Computed values

When TiTaNbN₃ [#44] (-0.5% uniaxial strain along [010]) is calculated with PBE, the calculated bandgap energy is 0.00 eV.
We ran GFN1-xTB (tight binding) on Ga₇AlSb₂As₆ [#146] and found that its cell volume per atom is 22.7 Å^3/atom.
We ran PBE on a sheet of ReMoSe₄ and found that its WF is 4.21 eV.
When BiOBr [#129] (on the lattice of BiOCl) is calculated with LDA, the conduction-band effective mass is 0.46 mₑ.
We ran SevenNet-l3i5 (machine-learned potential) on MnCd₄S₅ [#156] and found that its cell volume per atom is 25.4 Å^3/atom.
We ran PBE+U on Cs₂AgScCl₆ [#164] and found that its calculated bandgap energy is 2.94 eV.
When ZrHf2TiS8 [C222] is calculated with PBE, the lattice parameter along the a axis is 7.078 Å, the unit cell dimension b is 11.11 Å, the c-axis lattice parameter is 7.084 Å, the density ρ is 4.486 g/cm³, the average distance from each atom to its closest neighbor is 2.477 Å and the minimum first-shell distance around Hf is 2.519 Å.
When LuAg₂FeO₄ [#12] is calculated with r2SCAN, the net magnetic moment μ is 0.63 μ_B/atom.
We ran PBE on Te2SeO9 [P-3m1] (remark: doubtful) and found that its cell volume per atom is 13.6 Å^3/atom.
We ran GFN1-xTB (tight binding) on WMoSe₄ [#59] (+1% uniaxial strain along [010], other dimensions held) and found that its lowest zone-centre optic mode frequency (negative when imaginary) is 18.90 cm^-1.
When a sheet of In₅GaSe₆ is calculated with HSE06@PBE, the calculated bandgap energy is 2.13 eV.
We ran revPBE on Li₂PbHfSe₄ [#25] (remark: doubtful) and found that its conduction-band effective mass is 0.45 mₑ.
When Ca2TiSnO6 [R3m] is calculated with PBE (remark: doubtful), the conduction-band effective mass is 1.82 mₑ.
When NaLiS₂ [#194] (+3% biaxial strain in the (0001) plane, other dimensions held) is calculated with PBEsol, the average distance from each atom to its closest neighbor is 2.458 Å, the minimum first-shell distance around Li is 2.679 Å and the d_max from Li to its first coordination shell is 2.679 Å.
We ran PBE on cubic GeTe and found that its orientationally averaged effective hole mass (harmonic average) is 0.033 mₑ. As measured, GeTe (R3m) has a hole mass of 0.3 m_e (2e+20 carriers per cm³, density-of-states).
We ran TPSS on Ti₃C₂Si [#194] and found that its density of states within about 0.4 eV of the Fermi energy is 0.306 states/eV per atom.
When CsLuHf₂O₆ [#25] is calculated with MACE-MPA-0 (machine-learned potential), the lowest zone-centre optic mode frequency (negative when imaginary) is -28.09 cm^-1.
We ran SevenNet-0 (machine-learned potential) on MgCdGa [#119] and found that its C11 is 56.61 GPa, its C12 is 12.52 GPa, its C13 is 34.02 GPa, its C33 is 56.33 GPa and its C44 is -22.80 GPa.
We ran PBE+U on RbCoAsO₄ [#33] and found that its formation energy is -1.82 eV per atom.
We ran SCAN on Ti₃VO₆ [#6] (+2% uniaxial strain along [010]) and found that its net magnetic moment μ is 0.09 μ_B/atom.
When Ga₂AlP₃ [#119] (+1.5% biaxial strain in the (001) plane, other dimensions held) is calculated with PBEsol, the strain-induced change in total energy is 5.070 meV per atom and the average in-plane stress (tensile positive) is 2.737 GPa.
We ran optB88-vdW on AgAlO₂ [#166] and found that its calculated bandgap energy is 1.02 eV. Measurements on it find a band gap of 3.2 eV (3-layer polytype, powder, diffuse reflectance).
When Al4PAs3 [Cm] is calculated with LDA (remark: doubtful: it includes the strain energy of another functional's geometry), the formation energy is -0.49 eV per atom.
When Mg₃Zn₂O₅ [#166] (-1.5% uniaxial strain along [0001]) is calculated with PBEsol, the calculated Eg^dir is 2.920 eV.
When a sheet of InGaS₂ is calculated with PBE0@PBE (remark: doubtful), the CBM depth below vacuum is 3.62 eV.
We ran PBE on HfWO₅ [#107] (at 1.5 GPa) and found that its dilatation ΔV/V is -1.197 %.
We ran HSE06@PBE on monoclinic Ga₂O₃ (+1% biaxial strain in the (001) plane) and found that its calculated Eg^dir is 3.497 eV. Experiment gives unstrained Ga2O3 (β, C2/m) a smallest direct gap of 4.9 eV (ARPES).
We ran rev-vdW-DF2 on H12CuSiN2O6 [P-1] and found that its formation energy is -1.00 eV per atom.
When Be₃ZnSe₄ [#160] is calculated with PBEsol0, the calculated Eg^dir is 4.557 eV.
When HfSi₃C₂Ge₂ [#6] is calculated with SevenNet-l3i5 (machine-learned potential), the formation energy is -0.01 eV per atom.
When ZrN [P63/mmc] (-1.5% uniaxial strain along [11-20]) is calculated with AM05 (remark: doubtful), the average Fermi velocity is 4.851 10⁵ m/s.
When InScO₃ [#156] is calculated with PBEsol, the calculated Eg^dir is 2.228 eV.